Simulation summary

Q: What does hybrid DFT (HSE06) give for Ca1 O1 Te1 Zn1 (space group P63mc, hexagonal)?
A: The theoretical smallest direct gap is 2.405 eV.

Q: What does hybrid DFT (HSE06) give for gallium(III) antimonide (GaSb) (-3% biaxial strain in the (110) plane)?
A: The theoretical smallest direct gap is 0.926 eV, the E_strained − E_unstrained is 20.36 meV/atom and the mean in-plane stress σ_∥ (positive = tensile) is -3.863 GPa.
Experiment gives unstrained GaSb (cubic, F-43m) a band gap of 0.72 eV (300 K).

Task: estimate the hybrid DFT (HSE06) result for Pb8 S1 Se6 Te1 (space group Cmmm, orthorhombic).
Answer: theoretical smallest direct gap 0.766 eV

Task: estimate the hybrid DFT (HSE06) result for wurtzite cadmium(II) sulfide (-2.25% uniaxial strain along [1-100], other dimensions held).
Answer: theoretical smallest direct gap 2.182 eV, E_strained − E_unstrained 3.545 meV/atom and uniaxial stress σ (positive in tension) -1.960 GPa
Measurements on unstrained CdS (P63mc) find a band gap of 2.42 eV.

Q: What does hybrid DFT (HSE06) give for In1 La1 N5 Sc3 (space group Imm2, orthorhombic) (on the lattice of YSc3InN5)?
A: The theoretical smallest direct gap is 1.055 eV.

Q: What does evGW@r2SCAN give for Cs2KI3 (space group P-3m1)?
A: The theoretical smallest direct gap is 6.920 eV.

Q: What does LAK give for La6 Mo1 O12 (space group R-3, rhombohedral) (at 6 GPa)?
A: The theoretical smallest direct gap is 2.816 eV.

Q: What does CAM-B3LYP give for Na2 P1 Rb1 (space group R-3m, rhombohedral)?
A: The theoretical smallest direct gap is 3.108 eV.

Q: What does DFT (r2SCAN) give for Be3 Hg1 S2 Se2 (space group Pmm2, orthorhombic) (-1.6% biaxial strain in the (001) plane)?
A: The theoretical smallest direct gap is 1.814 eV.

Task: estimate the hybrid DFT (HSE06) result for Rb1 Rh1 Se2 (space group R-3m, rhombohedral) (on the lattice of CsRhSe2).
Answer: theoretical smallest direct gap 1.849 eV

Q: What does HISS give for Cu2CdGeSTe3 (space group Cm)?
A: The theoretical smallest direct gap is 1.277 eV and the direction-averaged hole mass m_h (harmonic mean) is 0.256 mₑ.

Task: estimate the DFT (PBEsol) result for K2 S3 Se1 Sn1 Th1 (space group Pm, monoclinic).
Answer: theoretical smallest direct gap 1.489 eV

Q: What does B3PW91 give for Cd2 Mg1 Pb1 S1 Se3 (space group Pm, monoclinic) (on the lattice of MgCd2HgSSe3) (remark: doubtful)?
A: The theoretical smallest direct gap is 2.899 eV.

Q: What does hybrid DFT (HSE06) give for hafnium chloronitride (HfNCl) (space group R-3m, rhombohedral)?
A: The theoretical smallest direct gap is 3.605 eV.
When it is measured, the smallest direct gap is 4.0 eV (powder, optical spectroscopy).

Q: What does HSE12 give for As3 B2 Ga1 (space group P3m1, trigonal)?
A: The theoretical smallest direct gap is 1.522 eV.

Q: What does evGW@r2SCAN give for RbK3Zn2As2H2 (space group Pm) (-3.6% uniaxial strain along [001])?
A: The theoretical smallest direct gap is 3.475 eV.